DFT results

| crystal | symmetry | system | functional | remark | result | observed |
|---|---|---|---|---|---|---|
| cubic Ga4Mn | Im-3m, No. 229 | - | DFT-PBEsol | - | cell parameter a 5.536 angstrom; mass density 6.535 g/cm3; mean nearest-neighbour (NN) spacing 2.397 angstrom | a = 5.596 Å (cubic PtHg4 type, 300 K, powder X-ray diffraction) |
| cubic MgLi6Cl8 | Fm-3m, No. 225 | -2.25% (110) biaxial strain, out-of-plane dimension fixed | DFT (LDA) | doubtful | elastic strain energy 6.006 meV per atom | - |
| WC-type niobium nitride | - | ε_biax = +0.5% in the (0001) plane | DFT-PBE | - | wavenumber of the lowest-lying optical phonon at the Brillouin zone centre (negative if imaginary) 498.7 1/cm | - |
| tetragonal CoFeMn2 | P4/mmm, No. 123 | -2% strain applied along the [001] axis | MACE-MPA-0 (machine-learned potential) | - | elastic strain energy 2.225 meV per atom; applied uniaxial stress (σ > 0 for tension) -3.156 GPa | - |
| rhombohedral Ni6CoPt | R-3m, No. 166 | - | DFT-PBE | doubtful: it includes the strain energy of another functional's geometry | formation energy 0.1 eV/atom | - |
| orthorhombic CdPbSSe | Pmm2, No. 25 | fixed PbZnSSe cell | DFT-PBEsol | - | m_h* (harmonic average over directions) 0.573 m_0 | - |
| trigonal PtCr2Se2Te4 | P3m1, No. 156 | - | DFT-PBE | doubtful: it includes the strain energy of another functional's geometry | formation energy -0.3 eV/atom | - |
| zinc-blende GaAs | F-43m | - | DFT (r2SCAN) | - | volume per atom 23 A^3/atom | volume 22.59 Å³/atom (diffraction) |
| tetragonal InSb (indium antimonide) | P4/mmm, No. 123 | fixed BiSb cell | r2SCAN+rVV10 | - | DOS near E_F (about ±0.2 eV) 0.565 states/eV per atom | - |
| tetragonal TaVO4 | I-4m2, No. 119 | ↑↓↑↓ spin stacking of (001) planes | DFT-PBEsol | - | volume per atom 12 A^3/atom | - |
| monoclinic Sn4Ni3 | C2/m, No. 12 | - | WC | - | theoretical energy gap 0.0 eV | band gap 0 eV (metallic, no gap) |
| rhombohedral CuAsTe2 | R-3m, No. 166 | - | DFT-PBEsol | - | formation energy 0.0 eV/atom | - |
| monoclinic SbGaAl6N8 | Pm, No. 6 | - | PET-OMAD-S (machine-learned potential) | - | volume per atom 11 A^3/atom | - |
| K3Bi | Fm-3m | at 2 GPa | DFT-PBEsol | - | cell parameter a 8.189 angstrom; mass density 3.947 g/cm3; mean nearest-neighbour (NN) spacing 3.546 angstrom; average K-site bond length (8 nearest neighbors) 3.546 angstrom | K3Bi (P63/mmc) at ambient pressure: density 2.98 g/cm³ |
| rhombohedral MoHfLi2O6 | R3, No. 146 | ε_biax = -1.6% in the (0001) plane | DFT-PBEsol | - | theoretical lowest direct bandgap 3.107 eV | - |
| Sb2SSeTe | R3m | +0.75% biaxial strain in the (0001) plane | PBE+D3(BJ) | doubtful | static relative permittivity 135 | - |
| tetragonal SnTiSr2O6 | I4/m, No. 87 | fixed Sr2ZrSnO6 cell | DFT-PBEsol | - | theoretical lowest direct bandgap 2.309 eV | - |
| tetragonal ZrSi4C5 | I-4, No. 82 | - | DFT-PBEsol | - | m_h* (harmonic average over directions) 1.294 m_0 | - |
| Cs2Zn3N2Se | P6/mmm | - | MS2 | doubtful: it includes the strain energy of another functional's geometry | formation energy -0.1 eV/atom | - |
| tetragonal Sc2O2Se | I4/mmm, No. 139 | - | SevenNet-0 (machine-learned potential) | - | second-order elastic constant C44 1.37 GPa | - |
| monoclinic NbVO4 | Cm, No. 8 | - | DFT (LDA) | doubtful: it includes the strain energy of another functional's geometry | formation energy -2.9 eV/atom | - |
| monoclinic Co8IrTa2Ti | Cm, No. 8 | ε_biax = +1% in the (001) plane | DFT-PBE | - | cell parameter a 9.031 angstrom; length of lattice vector b 5.249 angstrom; cell parameter along the c axis 6.282 angstrom; mass density 11.97 g/cm3; mean nearest-neighbour (NN) spacing 2.547 angstrom; minimum first-shell coordination distance d_min of Ta 2.554 angstrom | - |
| orthorhombic RuIrSi2 | Pmn21, No. 31 | - | MACE-MPA-0 (machine-learned potential) | - | volume per atom 14 A^3/atom | - |
| orthorhombic NbVTe5 | Amm2, No. 38 | - | DFT-PBE | - | net spin moment 0.3 Bohr magnetons per atom | - |